Calculated properties

crystal	space group	case	method	volume [Å^3/atom]	lab value
GeTeS	P21/c	-	r2SCAN+rVV10	29.1	-
Sr4Be4Si19	I-43m	-	r2SCAN	18.7	-
triclinic TiAgF6	P-1	-	r2SCAN	13.8	volume 14.10 Å³/atom (diffraction)
orthorhombic TiLaSbS6	Pnma	-	r2SCAN+rVV10	23.5	-
hexagonal Mo3VSe8	P-6m2	-	r2SCAN+rVV10	20.7	-
tetragonal TlLiBr4	I-4	-	r2SCAN+rVV10	31.4	-
triclinic NiHgSe2	P1	-	r2SCAN+rVV10	20.9	-
triclinic Fe5B12N12Se2S3	P1	-	r2SCAN	13.1	-
monoclinic FeMgCuO3	P2_1/m	-	r2SCAN+U	10.7	-
CoPd2TlH	P4/mmm	no spin	r2SCAN	12.7	-
orthorhombic W2NiO7	Pnna	-	r2SCAN+U+rVV10	11.2	-
In2Ge2Te5	P21/m	-	r2SCAN+rVV10	31.5	-
Cs3Na2SiP3	Cmce	-	LAK	29.8	-
orthorhombic CuTiSi	Pnma	-	r2SCAN	13.6	-
rhombohedral MoLi3O5	R-3m	-	r2SCAN+rVV10	11.6	-
Hf7VPd8InSn7	F-43m	-	r2SCAN	20.9	-